{"formula": "Ni2Cd3F12", "sg": "R3", "xc": "r2SCAN+U", "remark": "the magnetic order is undecided", "net magnetization [μ_B/atom]": 0.1}
{"formula": "cubic SnK2Br6", "sg": "Fm-3m", "xc": "HSE", "theoretical bandgap energy [eV]": 2.0}
{"formula": "hematophanite (Fe3Pb4O8Cl)", "xc": "r2SCAN+U", "crystallographic density Dx [g/cm^3]": 8.14, "signed distance to the hull of all other phases (positive above) [meV per atom]": 19, "experimental value": "density 7.7 g/cm³ (hematophanite)"}
{"formula": "ZrMg2", "sg": "I4/mmm", "xc": "r²SCAN", "crystallographic density Dx [g/cm^3]": 3.47, "density of states at the Fermi energy [per eV per atom]": 0.34}
{"formula": "Sr2ErRuO6", "sg": "P21/c", "xc": "r²SCAN", "crystallographic density Dx [g/cm^3]": 6.64, "signed distance to the hull of all other phases (positive above) [meV per atom]": -36}
{"formula": "AlFeF5", "sg": "Immm", "xc": "GGA-PBE", "maximum atomic magnetic moment μ_max [μ_B]": 3.32, "net magnetization [T]": 0.00, "energy gain of the FM state over the most stable alternative spin configuration [meV per magnetic atom]": -2}
{"formula": "Ho4Ba3O9", "sg": "R32", "xc": "GGA-PBE", "remark": "4f moments left out", "net magnetization [μ_B/atom]": 0.0}
{"formula": "AgMnF4", "sg": "I41md", "xc": "GGA-PBE", "maximum atomic magnetic moment μ_max [μ_B]": 3.16, "net magnetization [T]": 0.51, "energy gain of the FM state over the most stable alternative spin configuration [meV per magnetic atom]": 2}
{"formula": "HfMnFe4", "sg": "F-43m", "xc": "r²SCAN", "maximum atomic magnetic moment μ_max [μ_B]": 3.61, "net magnetization [T]": 1.67, "magnitude of the spin polarization at the Fermi level [%]": 3, "energy gain of the FM state over the most stable alternative spin configuration [meV per magnetic atom]": 109}
{"formula": "CrPdF6", "sg": "P-1", "case": "element: Cr", "xc": "r2SCAN+U+V", "average linear-response Hubbard U (r2SCAN) [eV]": 6.11, "mean linear-response V (metal–ligand, r2SCAN) [eV]": 1.50}
{"formula": "CrAl2NiO6", "sg": "P1", "xc": "r2SCAN+U", "theoretical direct gap Eg^dir [eV]": 0.84}
{"formula": "Cs3As7", "sg": "P21/m", "xc": "HSE", "theoretical direct gap Eg^dir [eV]": 2.21}
{"formula": "Cu7O8", "sg": "Cmmm", "xc": "r²SCAN", "crystallographic density Dx [g/cm^3]": 5.63, "cohesive energy Ec [eV atom⁻¹]": 4.01, "density of states at the Fermi energy [per eV per atom]": 0.251}
{"formula": "CoNiAc2O6", "sg": "C2/m", "xc": "r2SCAN+U", "crystallographic density Dx [g/cm^3]": 9.26, "signed distance to the hull of all other phases (positive above) [meV per atom]": -11}
{"formula": "RuMnLa2O6", "sg": "P21/c", "xc": "r2SCAN+U", "net magnetization [μ_B/atom]": 0.3}
{"formula": "ZrMnCsAsS2", "sg": "Cmcm", "xc": "r2SCAN+rVV10", "V/N [A^3/atom]": 26}
{"formula": "NbKS2", "sg": "P63/mmc", "xc": "r2SCAN+rVV10", "net magnetization [μ_B/atom]": 0.0}
{"formula": "IrCaSb", "sg": "Pnma", "xc": "r²SCAN", "K0 [GPa]": 106}
{"formula": "Al2Be2Se5", "sg": "C2", "xc": "HSE", "theoretical bandgap energy [eV]": 3.3}
{"formula": "BiTlCs2F6", "sg": "Fm-3m", "xc": "DD-r2SCANH with spin-orbit coupling", "theoretical bandgap energy [eV]": 4.2}
{"formula": "RbAu2", "sg": "P6/mmm", "xc": "r²SCAN", "heat of formation [eV atom⁻¹]": -0.2}
{"formula": "NiV2S4", "sg": "Fd-3m", "xc": "r²SCAN", "signed distance to the hull of all other phases (positive above) [meV per atom]": 35, "density of states at the Fermi energy [per eV per atom]": 0.80}
{"formula": "FeF2", "sg": "I41/amd", "xc": "r2SCAN+U", "maximum atomic magnetic moment μ_max [μ_B]": 3.43, "net magnetization [T]": 0.00, "experimental value": "FeF2 (amorphous): saturation moment per atom 1.3 μB (film, approximate; saturated at high field, below 21 K, magnetization); FeF2 (rutile, P42/mnm): ordered moment 3.93 μB (single crystal, for Fe, high-energy nonresonant magnetic x-ray diffraction)"}
{"formula": "La2Co4Ge3Sb", "sg": "Amm2", "xc": "r²SCAN", "maximum atomic magnetic moment μ_max [μ_B]": 1.05, "net magnetization [T]": 0.25, "magnitude of the spin polarization at the Fermi level [%]": 16, "energy gain of the FM state over the most stable alternative spin configuration [meV per magnetic atom]": 4.6}
{"formula": "TaGaSr2O6", "sg": "I4/m", "xc": "HSE", "theoretical direct gap Eg^dir [eV]": 5.70}
{"formula": "Be5B12", "sg": "P1", "xc": "r2SCANh", "theoretical bandgap energy [eV]": 0.7}
{"formula": "MnFeNbO6", "sg": "Pna21", "case": "element: Li", "xc": "r2SCAN+U", "mean binding energy of lithium atoms occupying interstitial voids [eV atom⁻¹]": 3.64, "average Li intercalation voltage [V]": 3.64, "volumetric strain ΔV/V0 due to filling with Li [%]": 8.7, "lithium uptake in atoms per formula unit": 1, "ΔE vs. competing phases (Li-filled host) [meV per atom]": 49}
{"formula": "CrLaOTe2", "sg": "Pnma", "xc": "r²SCAN", "net magnetization [μ_B/atom]": 0.0}
{"formula": "TlV2F7", "sg": "P-1", "xc": "r2SCAN+rVV10", "V/N [A^3/atom]": 14}
{"formula": "Bi2Te3-type In2Te3", "sg": "R-3m", "xc": "HSE", "theoretical bandgap energy [eV]": 0.0, "experimental value": "In2Te3 (F-43m): band gap 1.2 eV"}
{"formula": "ZrHfMg2N4", "sg": "Imma", "xc": "r²SCAN", "net magnetization [μ_B/atom]": 0.0}
{"formula": "Y3Ba2Li2H12", "sg": "I4mm", "xc": "r²SCAN", "heat of formation [eV atom⁻¹]": -0.7}